Simulation summary

perovskite KZnF3 (space group Pm-3m) / HSE06+D3 / theoretical band gap: 6.38 eV
Na$_{2}$TeO$_{3}$ (space group P2$_{1}$/c) / r2SCAN+rVV10 / volume: 14.1 Å³ per atom [observed: volume = 14.67 Å³/atom (diffraction)]
Cs$_{2}$BaHg$_{2}$F$_{4}$ (space group C2/m) / r2SCAN+rVV10 / volume: 27.5 Å³ per atom
CsNaO2 (space group P63/mmc) / DFT-r2SCAN / density: 4.16 g/cm³ / energy above competing phases: 43 meV/atom
NiPdSb2 (space group P-3m1) / DFT-r2SCAN / volume: 18.9 Å³ per atom
HgIn2Se4 (space group I-4) / DFT-HSE06 / theoretical band gap: 1.45 eV [observed: band gap = 1.58 eV (experimental column of Table 2)]
Cd$_{2}$ScAsO$_{6}$ (space group R-3) / DFT-r2SCAN / mean electron mass: 0.32 electron masses
Rb$_{2}$Te (space group Pnma) / HSE06+D3 / energy of formation: -1.16 eV per atom
NaAuSi (space group P-6m2) / DFT-r2SCAN / density: 7.09 g/cm³ / cohesive energy: 3.27 eV/atom / states at Fermi level: 0.251 per eV per atom
fergusonite LuNbO$_{4}$ / DFT-r2SCAN / electronic permittivity: 4.62 / lowest optical vibration at Γ: 114 cm⁻¹ / highest vibration at Γ, with the longitudinal shift: 842 cm⁻¹ / mean frequency of the polar vibrations: 189 cm⁻¹
NaMgPO$_{4}$ (space group I-4) / r2SCAN+rVV10 / static permittivity: 4.9
CoSc(BO$_{3}$)$_{2}$ (space group P2$_{1}$/c) / r2SCAN+rVV10 / net moment: 0.00 μB per atom
Li$_{2}$Mg$_{4}$Hf$_{9}$N$_{14}$ (space group C2/m) / r2SCAN+rVV10 / width of the hyperbolic range of photon energy: 0.00 eV / chroma C*: 4 / lightness L*: 53 / redness a*: -4 / yellowness b*: -1 / least plasma energy over polarisations: 1.83 eV
RbBe2(BO3)F2 (space group R32) / DFT-r2SCAN / density: 2.96 g/cm³ / energy above competing phases: -31 meV/atom / cohesive energy: 5.80 eV/atom
Ba$_{2}$MnZnSb$_{2}$F$_{2}$ (space group P-4m2) / DFT-r2SCAN / net moment: 0.00 μB per atom
SrPbBrCl$_{3}$ (space group Pmn2$_{1}$) / r2SCAN+rVV10 / energy of formation: -2.07 eV per atom
Na$_{2}$MgP (space group P4/nmm) / r2SCAN+rVV10 / least plasma energy over polarisations: 0.52 eV / share of sunlight that a flat surface absorbs: 66 % / plasmonic quality −ε1/ε2 at 633 nm: 0.00 / reflectance at 633 nm: 26 % / transmittance of daylight through a film 10 nm thick: 48 % / contrast of the reflectance between polarisations at 633 nm: 33 points
MgScO(BO3) (space group P21/m) / DFT-r2SCAN / density: 3.35 g/cm³ / cohesive energy: 6.51 eV/atom [observed: MgScO(BO3) (warwickite, Pnma): density = 3.325 g/cm³ (X-ray diffraction)]
NaNbTeS (space group R3m) / DFT-r2SCAN / net moment: 0.00 μB per atom
BaSbSe2I (space group Pnma) / r2SCAN+rVV10 / theoretical band gap: 0.84 eV
NbTeSe (space group C2/m) / vdW-DF3-opt2 / energy of formation: -0.64 eV per atom
TiPtZn2 (space group F-43m) / isotropic Eliashberg theory in r2SCAN / superconducting temperature by isotropic Eliashberg theory: 0.3 K
Pa$_{2}$Os$_{3}$Al$_{9}$ (space group Cmcm) / DFT-r2SCAN / density: 9.13 g/cm³ / energy above competing phases: 5 meV/atom / cohesive energy: 5.51 eV/atom / states at Fermi level: 0.42 per eV per atom
Li$_{2}$BiCuCl$_{6}$ (space group R3) / r2SCAN+rVV10 / largest coupling of a longitudinal thickness vibration: 1.0 % / largest longitudinal piezoelectric strain coefficient: 4.8 pC/N / largest longitudinal piezoelectric stress coefficient: 0.17 C/m² / largest longitudinal piezoelectric voltage coefficient: 50.0 mV m/N / hydrostatic piezoelectric coefficient: 6.2 pC/N / largest piezoelectric shear coefficient: 9.4 pC/N